| formula | space group | case | theory | volume per atom [Å³/atom] | observed |
|---|---|---|---|---|---|
| CsCl-type CuZr | - | - | PBE | 17.5 | - |
| Ca₂SnGeF₈ | P4mm | - | r²SCAN+rVV10 | 13.7 | - |
| open-framework Si (Si24) | Cmcm | - | vdW-DF-C09 | 22.1 | Si (Fd-3m): volume 20.02 Å³/atom (diffraction) |
| In3AlNSb3 | Pmm2 | +0.5% biaxial strain in the (001) plane | PBE+D3(BJ) | 28.1 | - |
| GeSi₂O₆ | C2 | [001] axis strained uniaxially by -0.8% | LDA | 12.1 | - |
| AuCu₄ | R-3m | - | PET-OMAD-S (machine-learned potential) | 12.8 | - |
| SnSi₂CGe₂ | I-4m2 | - | r2SCAN | 19.1 | - |
| ZrTiS₄ | P-3m1 | +1% (0001) biaxial strain | LDA | 19.6 | - |
| Ti₄Se₃Te₅ | Pm | - | rev-vdW-DF2 | 26.2 | - |
| CdMg₄STe₄ | Imm2 | - | PBEsol | 31.8 | - |
| PbSi₄Ge₅ | I-4m2 | - | PBE | 23.9 | - |
| ZrTa₂N₃ | P-3m1 | - | PBEsol | 10.9 | - |